Computed values

Experiment gives unstrained Sb2S3 (Pnma) a band gap of 1.7 eV (0 K). We ran r2SCAN+D3(BJ) on stibnite antimony trisulfide (Pnma) (+2% [001] uniaxial strain, lateral dimensions fixed) and found that its calculated E_gap is 1.54 eV.
When Ba4SrO5 (I4/m) (sheared by +2.25% between the [110] and [001] axes) is calculated with DFT-PBEsol, the strain energy is 1.150 meV/atom and the shearing stress (τ) is 0.824 GPa.
When PdCoIn2 (Fm-3m) is calculated with DFT (LDA), the heat of formation is -0.19 eV/atom.
We ran DFT (LDA) on Ge4S7O (Cm) and found that its orientationally averaged effective hole mass (harmonic average) is 0.502 m0.
When Hg2Zn3S5 (R3m) is calculated with DFT-PBEsol, the calculated E_gap is 0.52 eV.
When Zn3Al (R-3m) is calculated with DFT-PBEsol, the calculated E_gap is 0.00 eV.
We ran DFT-r2SCAN on LaPdSi (P-6m2) (+2.4% uniaxial strain along [1-100]) and found that its volume per atom is 22.7 Å3/atom.
We ran DFT-PBEsol on TiGeSi2O8 (Immm) (-1.6% equibiaxial strain in (001)) and found that its wavenumber of the lowest-lying optical phonon at the Brillouin zone centre (negative if imaginary) is 104.3 cm⁻¹, its ⟨ε∞⟩ is 4.743 and its n_avg (long-wavelength limit, mean over directions) is 2.178.
Measurements on MgSiP2 (I-42d) at ambient pressure find a volume of 20.65 Å³/atom (diffraction). We ran DFT-r2SCAN on chalcopyrite magnesium silicon phosphide (I-42d) (at 1 GPa) and found that its volume per atom is 20.5 Å3/atom.
When Mg2PdO4 (Cmmm) is calculated with RPA@r2SCAN, the heat of formation is -1.97 eV/atom.
We ran rVV10 on YHI2 (P63/mmc) and found that its mass per unit volume is 5.308 g/cc, its mean nearest-neighbor separation is 2.737 Å, its lattice parameter a is 4.013 Å, its c is 15.42 Å and its average distance from the Y site to its 3 nearest neighbors is 2.317 Å.
When ZrIrCuAl (F-43m) is calculated with DFT-PBEsol, the volume per atom is 15.3 Å3/atom.
When In5SnBi2SbTe (P1) is calculated with DFT-r2SCAN, the heat of formation is -0.17 eV/atom.
When Co2AlSi2 (P-3m1) (+0.75% equibiaxial strain in (10-10)) is calculated with DFT-HSE06, the average DOS within approximately ±0.2 eV of the Fermi level is 0.220 states/eV per atom, the strain energy is 1.876 meV/atom and the direction-averaged in-plane stress σip (positive for tension) is 3.305 GPa.
When CuBS2 (I-42d) (+2% equibiaxial strain in (110)) is calculated with DFT-r2SCAN, the static dielectric constant κ is 9.3.
When Y4LaAl5 (P4/mmm) (in the unit cell of Y4ScAl5) is calculated with AM05, the average DOS within approximately ±0.2 eV of the Fermi level is 0.336 states/eV per atom.
When Cd4SSeTe2 (Amm2) is calculated with DFT (LDA), the orientationally averaged effective hole mass (harmonic average) is 0.118 m0 and the highest phonon frequency at q = 0 for the cell used in the calculation is 257.1 cm⁻¹.
In experiments on Ti2Pd (I4/mmm), the volume is 16.00 Å³/atom (diffraction). We ran DFT (LDA) on MoSi2-type Ti2Pd (I4/mmm) and found that its volume per atom is 15.1 Å3/atom.
We ran DFT-r2SCAN on MoAlB4 (Immm) and found that its volume per atom is 8.6 Å3/atom.
We ran DFT-PBEsol on HfTaCd (P4/nmm) and found that its wavenumber of the lowest-lying optical phonon at the Brillouin zone centre (negative if imaginary) is 67.78 cm⁻¹, its phonon contribution to the basal-plane electrical resistivity at 300 K is 29.79 uOhm cm, its phonon-limited resistivity along the c axis at 300 K is 67.59 uOhm cm, its total EPC strength λ is 0.589 and its electron mean free path at 300 K is 5.205 nm.
We ran DFT-PBEsol on Hf2TaNbSi2 (Immm) (remark: doubtful: it relaxed to a cell whose proportions differ from the given one's by over 8%) and found that its volume per atom is 17.4 Å3/atom.
We ran DFT-r2SCAN on AgCuCdPbSe4 (I-4) (remark: metallic, and in good metals electrons carry most of the heat; the lattice part leaves out scattering by electrons, so may be too high) and found that its wavenumber of the lowest-lying optical phonon at the Brillouin zone centre (negative if imaginary) is 35.50 cm⁻¹, its direction-averaged lattice contribution to the thermal conductivity at 300 K is 1.896 W m-1 K-1, its lattice thermal conductivity κ⊥ (normal to c) at 300 K is 1.994 W m-1 K-1, its c-axis lattice thermal conductivity at 300 K is 1.701 W m-1 K-1 and its mean phonon thermal conductivity κph at 300 K, excluding phonon-isotope scattering is 1.903 W m-1 K-1.
When magnesium sesquicarbide (Pnnm) (sheared by +6.75% between the [001] and [010] axes) is calculated with HISS, the calculated Eg (direct) is 3.884 eV.
We ran WC on GaAl2P2As (P3m1) (at 1 GPa) and found that its calculated E_gap is 1.27 eV.
We ran DFT-PBEsol on V4ZnAlC2 (P-6m2) (on the lattice of V4AuAlC2) (remark: doubtful: the k-mesh, or the interpolation on it, may be too coarse) and found that its total EPC strength λ is 0.433.
When SrFeO3 (Pm-3m) is measured, the saturation moment per atom is 0.7 μB (in a saturating field, 4 K, pulsed-field magnetization along [111]). When cubic perovskite strontium ferrate(IV) is calculated with DFT-r2SCAN, the magnetic moment per atom is 0.78 μB/atom.
When SnPd2Cu (Fm-3m) is calculated with MS0, the heat of formation is -0.45 eV/atom.
We ran BEEF-vdW on SnGe3Si6 (Imm2) (+3% equibiaxial strain in (100)) and found that its volume per atom is 23.9 Å3/atom.
We ran DFT-PBEsol on K2Ca2BiAs (P4mm) (-0.75% equibiaxial strain in (001)) (remark: doubtful) and found that its static dielectric constant κ is 15.3.
When BaCdSe2 (P63/mmc) is calculated with WC, the calculated Eg (direct) is 0.918 eV.
We ran DFT-r2SCAN on Ag2ZnTiS3Te (Cm) and found that its wavenumber of the lowest-lying optical phonon at the Brillouin zone centre (negative if imaginary) is 48.20 cm⁻¹.
We ran DFT-r2SCAN on ZnHfO3 (R3c) (+1.5% [1-100] uniaxial strain) and found that its mean ε_trans is -0.489 %.